r²SCAN+rVV10 gives BaSnF4 (P4/nmm) an upper limit of the phonon spectrum of 460 cm⁻¹, a highest zone-center longitudinal optical phonon frequency of 460 cm⁻¹, a mean vibrational frequency of 196 cm⁻¹, a Debye temperature from the mean phonon frequency of 375 K, a maximum phonon gap width Δω_max of 9 cm⁻¹ and a zero-point energy of 36.4 meV per atom. r2SCAN meta-GGA gives Sr3CaCu4O8 (strontium calcium copper oxide) (Pmmm, orthorhombic) (remark: has imaginary modes; may be too low, without LO-TO splitting) an upper limit of the phonon spectrum of 612 cm⁻¹. r2SCAN meta-GGA gives La2(CN2)3 (C2/m, monoclinic) an upper limit of the phonon spectrum of 2225 cm⁻¹, a highest zone-center longitudinal optical phonon frequency of 2223 cm⁻¹, a mean vibrational frequency of 556 cm⁻¹, a Debye temperature from the mean phonon frequency of 1068 K, a maximum phonon gap width Δω_max of 676 cm⁻¹ and a zero-point energy of 103.5 meV per atom. r2SCAN meta-GGA predicts that intermetallic LuCoGa5 (P4/mmm, tetragonal) has an upper limit of the phonon spectrum of 268 cm⁻¹, a mean vibrational frequency of 155 cm⁻¹, a Debye temperature from the mean phonon frequency of 297 K, a maximum phonon gap width Δω_max of 0 cm⁻¹, a zero-point energy of 28.8 meV per atom and a mass-specific isochoric heat capacity at 298 K of 0.284 J/(g K). Experiment gives it a Debye temperature of 344 K (calorimetric, T^3 term of heat capacity from earlier work). r2SCAN meta-GGA predicts that strontium peroxide (I4/mmm, tetragonal) has an upper limit of the phonon spectrum of 929 cm⁻¹, a mean vibrational frequency of 261 cm⁻¹, a Debye temperature from the mean phonon frequency of 501 K, a maximum phonon gap width Δω_max of 522 cm⁻¹, a zero-point energy of 48.6 meV per atom and a mass-specific isochoric heat capacity at 298 K of 0.534 J/(g K). r²SCAN+rVV10 predicts that BaAsSe3 (P21/c) has an upper limit of the phonon spectrum of 324 cm⁻¹, a highest zone-center longitudinal optical phonon frequency of 324 cm⁻¹, a mean vibrational frequency of 133 cm⁻¹, a Debye temperature from the mean phonon frequency of 256 K, a maximum phonon gap width Δω_max of 58 cm⁻¹ and a zero-point energy of 24.8 meV per atom. r²SCAN+rVV10 predicts that Sr3Sb2O (Cmcm, orthorhombic) has an upper limit of the phonon spectrum of 413 cm⁻¹, a mean vibrational frequency of 145 cm⁻¹, a Debye temperature from the mean phonon frequency of 278 K, a maximum phonon gap width Δω_max of 95 cm⁻¹, a zero-point energy of 26.9 meV per atom and a mass-specific isochoric heat capacity at 298 K of 0.270 J/(g K). r2SCAN meta-GGA gives indium metaphosphate (Cc, monoclinic) an upper limit of the phonon spectrum of 1330 cm⁻¹, a highest zone-center longitudinal optical phonon frequency of 1330 cm⁻¹, a mean vibrational frequency of 530 cm⁻¹, a Debye temperature from the mean phonon frequency of 1018 K, a maximum phonon gap width Δω_max of 161 cm⁻¹ and a zero-point energy of 98.6 meV per atom. r²SCAN+rVV10 predicts that Sr3CaSe4 (strontium calcium selenide) (Cmmm, orthorhombic) has an upper limit of the phonon spectrum of 230 cm⁻¹, a highest zone-center longitudinal optical phonon frequency of 230 cm⁻¹, a mean vibrational frequency of 128 cm⁻¹, a Debye temperature from the mean phonon frequency of 245 K, a maximum phonon gap width Δω_max of 0 cm⁻¹ and a zero-point energy of 23.7 meV per atom. r²SCAN+rVV10 predicts that CrW2Se2S4 (R3m, rhombohedral) (remark: may be too low, without LO-TO splitting) has an upper limit of the phonon spectrum of 436 cm⁻¹. r²SCAN+U predicts that rubidium cobalt fluoride (Pm-3m, cubic) (remark: may be too low, without LO-TO splitting) has an upper limit of the phonon spectrum of 500 cm⁻¹. r²SCAN+rVV10 gives BaSeS2 (P-421m, tetragonal) an upper limit of the phonon spectrum of 378 cm⁻¹, a highest zone-center longitudinal optical phonon frequency of 377 cm⁻¹, a mean vibrational frequency of 165 cm⁻¹, a Debye temperature from the mean phonon frequency of 317 K, a maximum phonon gap width Δω_max of 124 cm⁻¹ and a zero-point energy of 30.7 meV per atom. r2SCAN meta-GGA gives BaB4S7 (Pmn21, orthorhombic) an upper limit of the phonon spectrum of 786 cm⁻¹, a mean vibrational frequency of 377 cm⁻¹, a Debye temperature from the mean phonon frequency of 724 K, a maximum phonon gap width Δω_max of 58 cm⁻¹, a zero-point energy of 70.2 meV per atom and a mass-specific isochoric heat capacity at 298 K of 0.549 J/(g K). r²SCAN+U gives LiCrAs2O7 (C2, monoclinic) (remark: has imaginary modes) an upper limit of the phonon spectrum of 1008 cm⁻¹ and a highest zone-center longitudinal optical phonon frequency of 1008 cm⁻¹. r2SCAN meta-GGA predicts that ZnTeO4 (P2/c, monoclinic) has an upper limit of the phonon spectrum of 816 cm⁻¹, a highest zone-center longitudinal optical phonon frequency of 804 cm⁻¹, a mean vibrational frequency of 381 cm⁻¹, a Debye temperature from the mean phonon frequency of 732 K, a maximum phonon gap width Δω_max of 19 cm⁻¹ and a zero-point energy of 70.9 meV per atom. r²SCAN+rVV10 gives YCuMnTe3 (yttrium copper manganese telluride) (Cmcm, orthorhombic) (remark: may be too low, without LO-TO splitting) an upper limit of the phonon spectrum of 218 cm⁻¹. r2SCAN meta-GGA gives BaGaTeO6 (P-31c, trigonal) (remark: may be too low, without LO-TO splitting) an upper limit of the phonon spectrum of 687 cm⁻¹. r²SCAN+rVV10 gives alpha-ZnC2O4·2H2O an upper limit of the phonon spectrum of 3582 cm⁻¹, a highest zone-center longitudinal optical phonon frequency of 3582 cm⁻¹, a mean vibrational frequency of 910 cm⁻¹, a Debye temperature from the mean phonon frequency of 1746 K, a maximum phonon gap width Δω_max of 1694 cm⁻¹ and a zero-point energy of 169.3 meV per atom. r²SCAN+rVV10 predicts that cubic rubidium selenide has an upper limit of the phonon spectrum of 142 cm⁻¹, a highest zone-center longitudinal optical phonon frequency of 142 cm⁻¹, a mean vibrational frequency of 78 cm⁻¹, a Debye temperature from the mean phonon frequency of 150 K, a maximum phonon gap width Δω_max of 0 cm⁻¹ and a zero-point energy of 14.5 meV per atom. r²SCAN+U gives PbCrO(BO3) (Pnma) an upper limit of the phonon spectrum of 1317 cm⁻¹, a highest zone-center longitudinal optical phonon frequency of 1316 cm⁻¹, a mean vibrational frequency of 472 cm⁻¹, a Debye temperature from the mean phonon frequency of 905 K, a maximum phonon gap width Δω_max of 257 cm⁻¹ and a zero-point energy of 87.7 meV per atom. r2SCAN meta-GGA predicts that Lu2Zr2O7 (lutetium zirconium oxide) (C2/m, monoclinic) has an upper limit of the phonon spectrum of 934 cm⁻¹, a highest zone-center longitudinal optical phonon frequency of 934 cm⁻¹, a mean vibrational frequency of 331 cm⁻¹, a Debye temperature from the mean phonon frequency of 634 K, a maximum phonon gap width Δω_max of 82 cm⁻¹ and a zero-point energy of 61.5 meV per atom. r2SCAN meta-GGA predicts that Ag3BiCd2O6 (silver bismuth cadmium oxide) (C2/m, monoclinic) (remark: may be too low, without LO-TO splitting) has an upper limit of the phonon spectrum of 613 cm⁻¹. r2SCAN meta-GGA gives Sr2MgMoO6 (I4/m) an upper limit of the phonon spectrum of 824 cm⁻¹, a mean vibrational frequency of 334 cm⁻¹, a Debye temperature from the mean phonon frequency of 640 K, a maximum phonon gap width Δω_max of 72 cm⁻¹, a zero-point energy of 62.0 meV per atom and a mass-specific isochoric heat capacity at 298 K of 0.501 J/(g K). r2SCAN meta-GGA gives lanthanum hypophosphite (P-1, triclinic) an upper limit of the phonon spectrum of 2483 cm⁻¹, a highest zone-center longitudinal optical phonon frequency of 2483 cm⁻¹, a mean vibrational frequency of 796 cm⁻¹, a Debye temperature from the mean phonon frequency of 1528 K, a maximum phonon gap width Δω_max of 1181 cm⁻¹ and a zero-point energy of 148.1 meV per atom. r2SCAN meta-GGA gives potassium tetrafluoropalladate(II) (C2/m, monoclinic) an upper limit of the phonon spectrum of 565 cm⁻¹, a highest zone-center longitudinal optical phonon frequency of 565 cm⁻¹, a mean vibrational frequency of 221 cm⁻¹, a Debye temperature from the mean phonon frequency of 425 K, a maximum phonon gap width Δω_max of 162 cm⁻¹ and a zero-point energy of 41.2 meV per atom. r²SCAN+rVV10 predicts that C6H11O5N (P1, triclinic) has an upper limit of the phonon spectrum of 3462 cm⁻¹ and a highest zone-center longitudinal optical phonon frequency of 3462 cm⁻¹. r²SCAN+U predicts that GeMoO4 (I41md, tetragonal) has an upper limit of the phonon spectrum of 800 cm⁻¹, a mean vibrational frequency of 409 cm⁻¹, a Debye temperature from the mean phonon frequency of 784 K, a maximum phonon gap width Δω_max of 21 cm⁻¹, a zero-point energy of 76.0 meV per atom and a mass-specific isochoric heat capacity at 298 K of 0.462 J/(g K). r²SCAN+U gives TaVO4 (tantalum vanadium oxide) (I41md, tetragonal) an upper limit of the phonon spectrum of 853 cm⁻¹, a mean vibrational frequency of 375 cm⁻¹, a Debye temperature from the mean phonon frequency of 719 K, a maximum phonon gap width Δω_max of 14 cm⁻¹, a zero-point energy of 69.7 meV per atom and a mass-specific isochoric heat capacity at 298 K of 0.380 J/(g K). r²SCAN+rVV10 predicts that Sr4SbNTe (Cmcm) has an upper limit of the phonon spectrum of 449 cm⁻¹, a mean vibrational frequency of 137 cm⁻¹, a Debye temperature from the mean phonon frequency of 262 K, a maximum phonon gap width Δω_max of 18 cm⁻¹, a zero-point energy of 25.4 meV per atom and a mass-specific isochoric heat capacity at 298 K of 0.271 J/(g K). r²SCAN+rVV10 gives Mg4Te3Se (P-4m2) an upper limit of the phonon spectrum of 305 cm⁻¹, a highest zone-center longitudinal optical phonon frequency of 305 cm⁻¹, a mean vibrational frequency of 167 cm⁻¹, a Debye temperature from the mean phonon frequency of 321 K, a maximum phonon gap width Δω_max of 89 cm⁻¹ and a zero-point energy of 31.2 meV per atom. r2SCAN meta-GGA predicts that ZnAl2Se3S (P1, triclinic) has an upper limit of the phonon spectrum of 458 cm⁻¹, a highest zone-center longitudinal optical phonon frequency of 458 cm⁻¹, a mean vibrational frequency of 214 cm⁻¹, a Debye temperature from the mean phonon frequency of 410 K, a maximum phonon gap width Δω_max of 49 cm⁻¹ and a zero-point energy of 39.7 meV per atom. r²SCAN+rVV10 gives C8H20Br2CoO6 (P-1) an upper limit of the phonon spectrum of 3448 cm⁻¹, a highest zone-center longitudinal optical phonon frequency of 3448 cm⁻¹, a mean vibrational frequency of 1190 cm⁻¹, a Debye temperature from the mean phonon frequency of 2284 K, a maximum phonon gap width Δω_max of 1329 cm⁻¹ and a zero-point energy of 221.4 meV per atom.